DFT results

According to r2SCAN, Sc₃Cu₄Si₄ in Immm has a V/N of 14.9 Å^3/atom.

According to r²SCAN+rVV10, SnSbSe3 in R3m has a calculated band gap of 0.00 eV.

At the PBE level, RbMn2S4 in P2/m shows a volumetric mass density of 3.40 g/cm3, a cohesive energy (E_coh) of 3.74 eV/atom and an electronic DOS g(E_F) of 0.50 per eV per atom.

According to HSE06, Rb2TlLuF6 in P21 has an E_form of -3.17 eV/atom.

According to r2SCAN, InAsO₃ in R3m has a volumetric mass density of 5.07 g/cm3, an E_compound − E_competing phases of 40 meV per atom and a cohesive energy (E_coh) of 4.28 eV/atom.

At the PBE level, FeNb₂O₆ in P4₂/mnm shows an E_form of -2.27 eV/atom.

At the PBE level, Cs2KCrF6 in Fm-3m shows an E_form of -2.83 eV/atom.

According to r²SCAN+rVV10, Ca3AsN in Pnma has a bulk elastic modulus of 67 GPa.

At the r²SCAN+rVV10 level, CaMg₂Sb₂ in P3̄m1 shows a calculated smallest valence-to-conduction band separation at the same k-point of 1.99 eV.

In the lab, RbSnI3 (Pnma) shows a volume of 41.84 Å³/atom (diffraction). At the r²SCAN+rVV10 level, yellow-phase RbSnI₃ in Pnma shows a V/N of 41.3 Å^3/atom.

At the HSE06 level, Ho2(BF4)3F3 in R3c shows a volumetric mass density of 4.07 g/cm3 and an E_compound − E_competing phases of 23 meV per atom.

According to r2SCAN, K₂Ba₄W₂O₁₁ in P1 has a volumetric mass density of 5.90 g/cm3 and a cohesive energy (E_coh) of 5.70 eV/atom.